DFT results

Calculations on hexagonal diamond (C) with DFT-PBEsol yield a calculated widest gap near the Fermi level of 3.054 eV and a calculated gap between filled and empty levels of 3.054 eV. In the lab, C (phase not stated) shows a band gap of 5.47 eV (indirect).
With BLYP, we obtain for a neutral Mg-on-Si antisite defect (MgSi) in monoclinic MgSiO3 in #12 (calculated in a cell of 30 atoms) a calculated widest gap near the Fermi level of 4.159 eV and a calculated gap between filled and empty levels of 0.000 eV. As measured, undoped MgSiO3 (enstatite, Pbca) has a band gap of 8.8 eV (300 K, normal-incidence specular reflectance).
With AM05, we obtain for a substitutional Be impurity at the Al site (BeAl) in CuPt-ordered GaAlAs2 (substitution level 1/7) a calculated widest gap near the Fermi level of 0.759 eV and a calculated gap between filled and empty levels of 0.000 eV.
Calculations on a substitutional Ga impurity at the Zn site (GaZn) (site 2 of 3) in 9R-ZnS in #160 (doped with 8.33% gallium) with SCAN (remark: doubtful: the moment doesn't fit the electron count, so bands are partly filled on this k-mesh) yield a calculated widest gap near the Fermi level of 1.683 eV and a calculated gap between filled and empty levels of 0.000 eV. Experimentally, undoped ZnS (sphalerite, F-43m) has a band gap of 3.6 eV.
Calculations on a substitutional As impurity at the S site (AsS) in hexagonal WMoS2Te2 in #187 (substitution level 1/8) with r2SCAN+rVV10 yield a calculated widest gap near the Fermi level of 0.252 eV and a calculated gap between filled and empty levels of 0.000 eV.
With PBE+D3(BJ), we obtain for a neutral Se vacancy (VSe) (site 1 of 4) in trigonal In3GaSe4 in #156 (calculated in a cell of 32 atoms) a calculated widest gap near the Fermi level of 0.406 eV and a calculated gap between filled and empty levels of 0.406 eV.
Calculations on zinc-blende AlAs with MS2 yield a calculated widest gap near the Fermi level of 1.847 eV and a calculated gap between filled and empty levels of 1.847 eV. Measurements on it find a band gap of 2.2 eV (298 K).
Calculations on a neutral S interstitial (S_i) in trigonal WSSe in #156 (calculated in a cell of 36 atoms) with rev-vdW-DF2 yield a calculated widest gap near the Fermi level of 0.546 eV and a calculated gap between filled and empty levels of 0.546 eV. In the lab, WSSe (P3m1) shows an optical gap of 1.89 eV (film, 1 layer, 4 K, reflectance contrast and photoluminescence).